r2SCAN run on TiLi2S3 (P-1) finished: enthalpy of formation = -1.6 eV/atom
r2SCAN run on Os2Sn6CaF6 (Fm-3m) finished: total magnetic moment per atom = 0.0 μ_B/atom
Boltzmann equation in the hybrid HSE06 run on α-Fe2SiO4, temperature: 300 finished: mode-averaged phonon linewidth normalized by frequency at 300 K with the HSE06 hybrid functional = 3.2 %, relative coherence contribution to the lattice thermal conductivity at 300 K (HSE06) = 15 %
r2SCAN+rVV10 run on YS2 (P4/nmm), (110) facet finished: E_vac − E_F = 4.1 eV
r2SCAN run on Ir2RbB2 (I4/mmm) finished: G = 42 GPa, modulus of elasticity = 106 GPa
r2SCAN, for the best-conducting or the mean polarisation run on Cu5NaCs2Se6 (P-4m2) finished: energy ħω_pl of the lowest plasma resonance (highest-conductivity or mean polarisation) = 2.03 eV
r2SCAN+D4 run on BiAsO2S (P21/c), (010) facet finished: ionization energy = 5.7 eV
HSE06+D3 run on Ti2PTe2 (R-3m) finished: theoretical E_gap = 0.0 eV; vs measured: band gap = 0 eV (rhombohedral tetradymite type, metallic, no gap)
HSE06 run on ZnSi2As2Te2 (P-421m) finished: theoretical E_g^dir = 1.08 eV, crystal density = 4.88 g cm⁻³, E_compound − E_competing phases = 108 meV atom⁻¹
Boltzmann equation in r2SCAN run on Mg2VO3 (I4/mmm), temperature: 300 finished: r2SCAN BTE mode-averaged phonon linewidth normalized by frequency at 300 K = 0.80 %, wave-like tunneling fraction of the lattice thermal conductivity at 300 K from the Boltzmann transport equation with r2SCAN = 1.22 %
HSE06 run on Cs4SrO3 (Pbca) finished: theoretical E_gap = 2.1 eV
r2SCAN run on RhAlO3 (C2/m) finished: lattice contribution to the thermal conductivity along a at 300 K (Boltzmann transport, r2SCAN functional) = 35.55 W/m-K, r2SCAN lattice thermal conductivity κ_L in the b direction at 300 K from the phonon Boltzmann equation = 92.48 W/m-K, c-axis phonon thermal conductivity κ_ph at T = 300 K (Boltzmann transport equation, r²SCAN meta-GGA) = 40.46 W/m-K, phonon mean-free-path at a normalised accumulated thermal conductivity of 0.5 at 300 K (Peierls–Boltzmann equation, r²SCAN) = 110.8 nm, direction-averaged phonon thermal conductivity of the isotopically pure crystal at 300 K from the Boltzmann transport equation with r2SCAN = 57.20 W/m-K, four-phonon scattering rate of heat-carrying phonons normalized to their total rate at 300 K (Boltzmann equation, r2SCAN functional) = 3.3 %
PBEsol run on Ga2ZnGeN4 (I-42m), temperature: 300, grain: 20 finished: κ_L along the c axis at 300 K from the phonon BTE with PBEsol = 92.23 W/m-K
r2SCAN+DMFT at 600 K with no U on the anions, paramagnetic, at long wavelengths run on TiYO3 (Cc), double counting: following, bands: r2scan, kelvin: 600, wavelength: 633 finished: static electronic refractive index (DFT+DMFT) = 2.56
r2SCAN run on Ag2GeO3 (P-1) finished: G = 20 GPa, modulus of elasticity = 55 GPa
HSE06 run on GeS2 (I-42d) finished: theoretical E_g^dir = 3.88 eV, theoretical fundamental gap including spin–orbit effects = 3.77 eV, crystal density = 3.07 g cm⁻³, E_compound − E_competing phases = 29 meV atom⁻¹; vs measured: GeS2 (amorphous): optical gap = 3.07 eV; GeS2 (orthorhombic, Fdd2): density = 3.01 g/cm³ (298 K)
Boltzmann equation in r2SCAN+U run on W2Sr2O7 (C2/c), temperature: 300 (remark: without scattering by spins) finished: r2SCAN+U direction-averaged lattice thermal conductivity κ_L at 300 K = 1.81 W/m-K, smallest principal value of the lattice thermal conductivity tensor at 300 K from the Boltzmann transport equation with r²SCAN+U = 1.51 W/m-K, κ_lat anisotropy ratio (max/min) at 300 K from BTE calculations using r2SCAN with a Hubbard U correction = 1.36
r2SCAN+rVV10 run on Sr8As5Br (I-4), (211) facet (remark: may be polar) finished: specific surface energy = 0.8 J m-2
r2SCAN run on Tb2PS (R-3m) (remark: 4f moments left out) finished: total magnetic moment per atom = 0.0 μ_B/atom
r2SCAN+rVV10 run on GaAuTe2 (P42/mbc) finished: theoretical E_gap = 0.0 eV
the Bethe-Salpeter equation for an X-ray absorption spectrum (on r2SCAN's bands) run on NO2F (Fdd2) finished: σ_abs at the first F K-edge XAS peak (BSE) = 3.85 Mb
r2SCAN run on Co3Ge (Fm-3m) finished: total magnetic moment per atom = 1.1 μ_B/atom
r2SCAN+rVV10 run on Ti8Hg6LaTlO24 (Pm-3) finished: crystal density = 8.38 g cm⁻³, E_coh = 5.38 eV/atom
r2SCAN run on Nb3TaC4 (Pm-3m) finished: total magnetic moment per atom = 0.0 μ_B/atom